How well do first-principles methods describe KCuPO4·H2O (P21/c)?

Volume. Calculations give 11.92 Å³/atom with r2SCAN and 11.92 Å³/atom with r2SCAN+U. In the lab it is 11.99 Å³/atom (diffraction).